AlCaMg3NO4 (#160)
functional: HSE06 hybrid DFT
calculated least direct gap: 4.51 eV

OSnSr3 (#166)
functional: HSE06 hybrid DFT
calculated least direct gap: 0.97 eV
calculated band gap with spin-orbit coupling: 0.85 eV

LiYTe2 (R-3m)
functional: r2SCAN meta-GGA
calculated least direct gap: 2.46 eV

Be3N3Sc (#148)
functional: HSE06 hybrid DFT
calculated least direct gap: 3.85 eV

BaMnO2 (P3121)
functional: r2SCAN+U
calculated least direct gap: 2.16 eV

As2GaNaSr4Te3 (#14)
functional: r2SCANh
calculated least direct gap: 2.02 eV
calculated band gap with spin-orbit coupling: 1.88 eV
density: 4.62 g/cm³
energy above competing phases: 28 meV/atom

Ga4S3Se (#160)
functional: HSE06 hybrid DFT
calculated least direct gap: 2.43 eV
calculated band gap with spin-orbit coupling: 2.43 eV

BaIn2Te2 (#166)
functional: HSE06 hybrid DFT
calculated least direct gap: 1.40 eV
calculated band gap with spin-orbit coupling: 0.88 eV

OsSbS (Fdd2)
functional: r2SCAN+rVV10
calculated least direct gap: 1.11 eV
expt.: OsSbS (P21/c): band gap = 1.2 eV (thermal gap, from data above 700 K, resistivity vs temperature)

BrCd2PSSeZn2 (#7)
functional: HSE06 hybrid DFT
calculated least direct gap: 2.17 eV

W2TeSe3 (R3m)
functional: HSE06 hybrid DFT
calculated least direct gap: 1.75 eV
calculated band gap with spin-orbit coupling: 1.34 eV

MgN4Na4W (#23)
functional: HSE06 hybrid DFT
calculated least direct gap: 3.22 eV
density: 3.99 g/cm³

K4Ga2O3(O2)2 (P-1)
functional: HSE06 hybrid DFT
calculated least direct gap: 4.13 eV
calculated band gap with spin-orbit coupling: 4.12 eV

Al7As9Ga2 (#185)
functional: HSE06 hybrid DFT
calculated least direct gap: 2.22 eV
calculated band gap with spin-orbit coupling: 2.11 eV

Bi2O3 (I213)
functional: HSE06 hybrid DFT
calculated least direct gap: 3.25 eV
calculated band gap with spin-orbit coupling: 2.67 eV
expt.: Bi2O3 (phase not stated): band gap = 2.8 eV (300 K, direct); Bi2O3 (β, tetragonal, P-421c): band gap = 2.58 eV

Pd4PbP8 (P-1)
functional: HSE06 hybrid DFT
calculated least direct gap: 0.51 eV

Cs2K2MgIn2As4 (Pbcm)
functional: HSE06 hybrid DFT
calculated least direct gap: 1.76 eV

Ba2CeLaN6Ti2 (#4)
functional: HSE06 hybrid DFT
calculated least direct gap: 2.01 eV
calculated band gap with spin-orbit coupling: 1.95 eV

Ba2BiLiTe (#194)
functional: HSE06 hybrid DFT
calculated least direct gap: 1.96 eV
calculated band gap with spin-orbit coupling: 0.79 eV

Ca11Si4O19 (Cm)
functional: HSE06 hybrid DFT
calculated least direct gap: 4.85 eV

Al3Ge3NNa4O14 (#9)
functional: HSE06 hybrid DFT
calculated least direct gap: 4.92 eV
calculated band gap with spin-orbit coupling: 4.92 eV

O6S4Zr5 (#139)
functional: HSE06 hybrid DFT
calculated least direct gap: 1.90 eV
calculated band gap with spin-orbit coupling: 1.84 eV
density: 5.78 g/cm³
energy above competing phases: 33 meV/atom

AgCuGeSe4Zn (#82)
functional: HSE06 hybrid DFT
calculated least direct gap: 1.25 eV
calculated band gap with spin-orbit coupling: 1.19 eV
density: 5.51 g/cm³
energy above competing phases: -1 meV/atom

AgGaSe2 (#115)
functional: HSE06 hybrid DFT
calculated least direct gap: 0.95 eV
expt.: AgGaSe2 (I-42d): band gap = 1.7 eV (optical absorption edge)